PBEsol run on W3ReO12 (space group Im-3m) (remark: doubtful: it includes the strain energy of another functional's geometry) finished: formation energy per atom = -2.0 eV atom⁻¹
PBEsol run on ZrTi7N8 (space group No. 12), (001) biaxial strain, ε_∥ = +1%, ε_⊥ = 0 finished: electronic DOS in a window of about ±0.4 eV centered on the Fermi energy = 0.406 states/eV per atom, E_strained − E_unstrained = 3.911 meV/atom, half-trace of the in-plane stress tensor (compression negative) = 6.620 GPa
PBEsol run on Li4CoZnIn2 (space group No. 160), under biaxial strain of -0.8% in the (10-10) plane finished: electronic DOS in a window of about ±0.2 eV centered on the Fermi energy = 0.445 states/eV per atom, E_strained − E_unstrained = 0.674 meV/atom, half-trace of the in-plane stress tensor (compression negative) = -0.944 GPa
optB88-vdW run on SnGeSi2O8 (space group No. 44), +0.5% uniaxial strain parallel to [010] finished: direction-averaged hole mass m_h (harmonic mean) = 1.484 m0, E_strained − E_unstrained = 0.278 meV/atom, uniaxial stress σ (positive in tension) = 1.842 GPa
PBEsol run on Ag2TaNbO6 (space group No. 148), lattice parameters set to Na2TaNbO6 values (remark: without LO-TO splitting) finished: top zone-centre optical mode = 892 cm^-1
PET-OMAD-S (machine-learned potential) run on LiYInP2 (space group No. 47) finished: bulk modulus = 65 GPa
PBEsol run on Au4SnSiSb4 (space group No. 38) finished: theoretical density = 10.08 g cm⁻³, mean nearest-neighbour distance = 2.631 Å, lattice parameter along the a axis = 11.97 Å, unit-cell edge length b = 3.105 Å, lattice constant c = 12.60 Å, average distance from the Sn site to its 9 nearest neighbors = 3.024 Å
WC run on TaN (space group No. 194) finished: electronic DOS in a window of about ±0.2 eV centered on the Fermi energy = 0.171 states/eV per atom, average Fermi velocity = 4.315 10⁵ m/s
r²SCAN+rVV10 run on CeRuPO (space group No. 129), under 20 GPa (remark: doubtful: the average over energy may be far from the value at the Fermi level itself, and can even change the other way) finished: electronic DOS in a window of about ±0.2 eV centered on the Fermi energy = 0.424 states/eV per atom, spin polarisation near the Fermi level = 43.83 %
PET-OMat-S (machine-learned potential) run on CoCu (space group No. 194) finished: formation energy per atom = 0.1 eV atom⁻¹
PBEsol run on B2AsSb (space group No. 160), -1% uniaxial strain parallel to [0001] finished: volume = 16 Å^3/atom
PBEsol run on SnSi5C6 (space group No. 156), (10-10) biaxial strain, ε_∥ = +1.5%, ε_⊥ = 0 finished: E_strained − E_unstrained = 7.896 meV/atom, half-trace of the in-plane stress tensor (compression negative) = 7.378 GPa
PBE run on CuGaW2O8 (space group No. 3), under biaxial strain of -1.5% in the (001) plane finished: computed energy gap = 0.5 eV
SevenNet-l3i5 (machine-learned potential) run on LaLuO3 (space group No. 156) finished: volume = 15 Å^3/atom
GW (G0W0@PBE) run on Cd2SeTe (space group P3m1) finished: computed energy gap = 0.7 eV
PBEsol run on 4H-SiC, under 5 GPa finished: volume = 10 Å^3/atom [experiment: SiC (R3m) at ambient pressure: volume 10.33 Å³/atom (diffraction)]